Ca2Ge3O8 (space group C2/m) | DD-RSH-CAM with spin-orbit coupling | calculated bandgap energy: 6.86 eV
ZnAl₂GeN₄ (space group I4̄2m, No. 121) | DD-RSH-CAM with spin-orbit coupling | calculated bandgap energy: 4.87 eV
Sr₂ZnGe₂O₇ (space group P4̄2₁m, No. 113) | HSE06 | calculated bandgap energy: 5.01 eV; vs measured: band gap 4.31 eV (powder, 295 K, diffuse reflectance)
Rb₂PtO₂ (space group Immm, No. 71) | TASK | calculated bandgap energy: 2.09 eV
Heusler Fe₂TiSn | r²SCAN | calculated bandgap energy: 0.00 eV
alpha-bismuth tantalate | DD-RSH-CAM with spin-orbit coupling | calculated bandgap energy: 4.96 eV; vs measured: BiTaO4 (phase not stated): band gap 2.7 eV
Sc₂Si₃ (space group Fdd2, No. 43) | r²SCAN | calculated bandgap energy: 0.00 eV
Lu3Ga5O12 (space group Ia-3d) | G0W0 with spin-orbit coupling | calculated bandgap energy: 5.86 eV; vs measured: optical gap 5.53 eV (295 K, absorption onset)
Lu₂UO₆ (space group Immm, No. 71) | HSE06 | calculated bandgap energy: 2.82 eV
ScAu4In (space group C2/m) | r²SCAN | calculated bandgap energy: 0.00 eV
Mg₂NbN₃ (space group P2₁/c, No. 14) | HSE06 | calculated bandgap energy: 2.31 eV
Os₂Sn₃ (space group Pbcn, No. 60) | r²SCAN | calculated bandgap energy: 0.37 eV
Ag2CdSiS4 (space group I-42m) | r²SCANh | calculated bandgap energy: 2.06 eV; vs measured: Ag2CdSiS4 (Pmn21): band gap 2.56 eV (powder, diffuse reflectance)
Al₂GeTe (space group I4̄2d, No. 122) | G0W0 with spin-orbit coupling | calculated bandgap energy: 1.74 eV
Sm3AlO6 (space group Cmc21) | HSE06 (remark: 4f levels left out) | calculated bandgap energy: 5.83 eV
Ca2BiVO6 (space group Cmc21) | HSE06 | calculated bandgap energy: 4.20 eV
Li₃LuO₃ (space group R3̄, No. 148) | HSE06 | calculated bandgap energy: 6.30 eV
MgZrN₂ (space group R3̄m, No. 166) | HSE06 | calculated bandgap energy: 2.04 eV
CdAlBiTe (space group R3m) | B3LYP | calculated bandgap energy: 0.56 eV
Sc4Bi3Se (space group R-3m) | r²SCAN+rVV10 | calculated bandgap energy: 0.00 eV
LiGdCuTe₄ (space group Pmm2, No. 25) | r²SCAN | calculated bandgap energy: 0.00 eV
AsS2 (space group C2/m) | G0W0 with spin-orbit coupling | calculated bandgap energy: 1.64 eV
AlGeO₃ (space group C2/m, No. 12) | r²SCAN | calculated bandgap energy: 4.86 eV
rock-salt RbBr (space group Fm-3m) | HSE06 | calculated bandgap energy: 5.44 eV; vs measured: band gap 7.2 eV (NaCl structure)